{"compound": "triclinic BeBaSi2Te6", "space_group": "#1", "method": "DD-r²SCANH with spin-orbit coupling", "offset of the lowest direct gap above the band gap computed with DD-r²SCANH [eV]": 0.32}
{"compound": "monoclinic Cr5BaSe8", "space_group": "#12", "method": "PBE", "net magnetic moment μ [Bohr magnetons per atom]": 0.00}
{"compound": "orthorhombic SnPtS", "space_group": "#29", "method": "r²SCAN", "theoretical smallest direct band-gap energy Eg,dir [eV]": 0.96}
{"compound": "Ce3Al4Si6", "space_group": "P-3m1", "method": "r²SCAN", "volume [Å³/atom]": 21.0}
{"compound": "ZrTi5Al3", "space_group": "P-6m2", "method": "r²SCAN", "volume [Å³/atom]": 17.1}
{"compound": "tetragonal MoFeRbF6", "space_group": "#119", "method": "r²SCAN+U", "volume [Å³/atom]": 15.9}
{"compound": "HfNi2Si2", "space_group": "I4/mmm", "method": "r²SCAN", "bulk elastic modulus [GPa]": 190}
{"compound": "monoclinic FeMnCoF6", "space_group": "#8", "method": "r²SCAN+U", "maximum on-site magnetic moment [μ_B]": 4.25, "magnetisation μ0M [T]": 0.62, "energy of the lowest non-ferromagnetic order relative to the ferromagnetic state [meV per magnetic atom]": -12.8}
{"compound": "tetragonal CuCl2", "space_group": "#122", "method": "r²SCAN+rVV10", "formation energy from the elements [eV per atom]": -0.70, "lab value": "CuCl2 (C2/m): formation enthalpy -220.1 kJ/mol (298 K)"}
{"compound": "thorite (ThSiO4)", "system": "temperature: 1200", "method": "PET-MAD corrected by r²SCAN", "thermal expansion anisotropy (α_max − α_min along the cell axes) from 300 K to 1200 K in MD with a DFT-corrected potential [10⁻⁶/K]": 3.1, "magnitude of the mean linear thermal expansion coefficient from 300 to 1200 K [10⁻⁶/K]": 4.5}
{"compound": "rhombohedral Hf2LuN2", "space_group": "#166", "method": "PBEsol", "net magnetic moment μ [Bohr magnetons per atom]": 0.00}
{"compound": "orthorhombic CoTl3Cl5", "space_group": "#17", "method": "r²SCAN+U", "formation energy from the elements [eV per atom]": -1.12}
{"compound": "Ba2Pd15Ag2", "space_group": "R-3m", "method": "r²SCAN", "net magnetic moment μ [Bohr magnetons per atom]": 0.00}
{"compound": "hexagonal VO", "space_group": "#187", "method": "r²SCAN+U", "theoretical energy band gap [eV]": 1.75}
{"compound": "K6MgSi8", "space_group": "R-3", "method": "HSE06", "theoretical energy band gap [eV]": 2.25}
{"compound": "cubic V2ScSb", "space_group": "#225", "method": "r²SCAN", "ρ [g/cc]": 6.22, "cohesive energy [eV per atom]": 4.35}
{"compound": "hexagonal NaNO3", "space_group": "#194", "method": "r²SCAN", "net magnetic moment μ [Bohr magnetons per atom]": 0.00}
{"compound": "monoclinic V4MnK2O12", "space_group": "#14", "method": "r²SCAN+U", "ρ [g/cc]": 2.87, "E_compound − E_competing phases [meV/atom]": -8, "lab value": "density 2.84 g/cm³ (ronneburgite, single crystal, directly measured)"}
{"compound": "monoclinic SnO2", "space_group": "#12", "method": "HSE06", "volume [Å³/atom]": 13.9, "lab value": "SnO2 (P42/mnm): volume 11.91 Å³/atom (diffraction)"}
{"compound": "tetragonal Mn2B", "space_group": "I4/mcm", "method": "r²SCAN", "ρ [g/cc]": 7.30, "E_compound − E_competing phases [meV/atom]": 40, "cohesive energy [eV per atom]": 4.49, "density of states at the Fermi level [per eV per atom]": 0.30, "lab value": "density 7.2 g/cm³ (tetragonal, 298 K)"}
{"compound": "hexagonal Nb5Si3", "method": "PBE", "net magnetic moment μ [Bohr magnetons per atom]": 0.00}
{"compound": "UPd2Ge2", "space_group": "I4/mmm", "method": "r²SCAN", "ρ [g/cc]": 10.69, "cohesive energy [eV per atom]": 4.88, "density of states at the Fermi level [per eV per atom]": 0.661}
{"compound": "tetragonal ordered MnGa0.8Al0.2", "space_group": "#123", "method": "r²SCAN", "formation energy from the elements [eV per atom]": -0.25}
{"compound": "tetragonal Mn2SrAs2", "space_group": "#139", "method": "r²SCAN+rVV10", "maximum on-site magnetic moment [μ_B]": 3.85, "magnetisation μ0M [T]": 0.00, "energy of the lowest non-ferromagnetic order relative to the ferromagnetic state [meV per magnetic atom]": -444, "lab value": "Mn2SrAs2 (trigonal CaAl2Si2-type, P-3m1): ordered moment 3.6 μB (for Mn, neutron diffraction)"}